DFT results

LiOH·H₂O in Pm, No. 6 was studied in r2SCAN+D4, where its crystallographic density D_x equals 1.56 g/cm³ and its energy relative to the most stable decomposition products equals 20 meV atom⁻¹. Measurements on LiOH(H2O) (monoclinic, C2/m) find a density of 1.51 g/cm³. K₃La₂Sb₃ in Cmcm, No. 63 was studied in r2SCAN+rVV10, where its ΔH_f equals -0.81 eV atom⁻¹. Within r2SCAN+D4, TiTeSe in P3m1 is found to have a volume per atom of 25.1 Å^3/atom. CsTlF₄ in P4/mmm, No. 123 was studied in PBE, where its magnetization M equals 0.00 μB/atom. Sc₂Be₂C₂O in R3̄m, No. 166 was studied in r²SCAN, where its volume per atom equals 9.7 Å^3/atom. BaFe₄O₇ in P312, No. 149 was studied in r2SCAN+U, where its site magnetic moment (max.) equals 3.99 μB, its magnetization equals 0.00 T and its min(E_non-FM) − E_FM equals -281 meV per magnetic atom. Within r2SCAN+U, FeO(OH) in I2₁2₁2₁, No. 24 is found to have a volume per atom of 15.1 Å^3/atom. In the lab, FeO(OH) (Cmc21) shows a volume of 9.31 Å³/atom (diffraction). hexagonal Gd₂O₂S in P3̄m1, No. 164 was studied in r2SCAN+rVV10, where its volume per atom equals 17.0 Å^3/atom. When Gd2O2S (P-3m1) is measured, the volume is 17.12 Å³/atom (diffraction). Within r²SCAN, zircon-type NbBO₄ is found to have a magnetization M of 0.00 μB/atom. Within r²SCAN, NiBe₃ in Fm3̄m, No. 225 is found to have a bulk elastic modulus of 160 GPa. Within r²SCAN, Li2La2Sb3As in P4mm is found to have a ΔH_f of -1.10 eV atom⁻¹. Within r2SCAN+D4, Li₃MoCl₆ in R3m, No. 160 is found to have a crystallographic density D_x of 2.57 g/cm³ and an energy relative to the most stable decomposition products of 58 meV atom⁻¹. MnV₃O₅ in P2₁/m, No. 11 was studied in r2SCAN+U, where its site magnetic moment (max.) equals 4.19 μB, its magnetization equals 0.00 T and its min(E_non-FM) − E_FM equals -105 meV per magnetic atom. Within r2SCAN+rVV10, K₄Ra₂PbAs₄ in P6₃cm, No. 185 is found to have a magnetization M of 0.00 μB/atom. monoclinic Na₂CoSiO₄ was studied in r²SCAN (remark: the magnetic order is undecided), where its site magnetic moment (max.) equals 2.43 μB, its magnetization equals 0.00 T and its min(E_non-FM) − E_FM equals 0.0 meV per magnetic atom. Experiment gives Na2CoSiO4 (phase not stated) an ordered moment of 2.7 μB (for Co, 1.2 K). LaMnRuGe2 in P4/nmm was studied in r²SCAN, where its site magnetic moment (max.) equals 3.82 μB, its magnetization equals 0.00 T, its magnitude of the spin polarisation of the Fermi-level density of states equals 0.0 % and its min(E_non-FM) − E_FM equals -213 meV per magnetic atom. Within PBE, M-type YTaO₄ is found to have a calculated electronic band gap of 4.12 eV. Measurements on it find an optical gap of 5.0 eV (single crystal, absorption edge from Tauc plots of polarized transmittance). Mn₂Co₄GaP in P4/mmm, No. 123 was studied in r²SCAN, where its ΔH_f equals -0.33 eV atom⁻¹. LiCaCrF6 in P-31c was studied in r²SCAN, where its average lithium binding energy E_b equals 5.19 eV atom⁻¹, its volume change upon lithium uptake relative to the lithium-free structure equals -0.5 %, its average voltage for full Li extraction equals 5.19 V, its energy of the fully Li-extracted structure relative to competing phases equals 5 meV atom⁻¹ and its hull distance of the fully Li-depleted structure equals 5 meV atom⁻¹. Within r²SCAN, Pb3C12ClF5 in P1 is found to have a ΔH_f of -1.00 eV atom⁻¹. Within PBE, GdAl₂ in Fd3̄m, No. 227 is found to have a site magnetic moment (max.) of 7.18 μB, a magnetization of 1.39 T, a magnitude of the spin polarisation of the Fermi-level density of states of 37 % and a min(E_non-FM) − E_FM of 19 meV per magnetic atom. Experiment gives it a saturation moment per atom of 2.33 μB (C15). Within r2SCAN+rVV10, MoBr₃ in R3̄c, No. 167 is found to have a volume per atom of 26.1 Å^3/atom. Experimentally, MoBr3 (Pmmn) has a volume of 28.53 Å³/atom (diffraction). Within HSEsol, cubic perovskite TlCdF₃ is found to have a calculated electronic band gap of 5.32 eV. Within r²SCAN, YAuSb in P6₃/mmc, No. 194 is found to have a magnetization M of 0.00 μB/atom.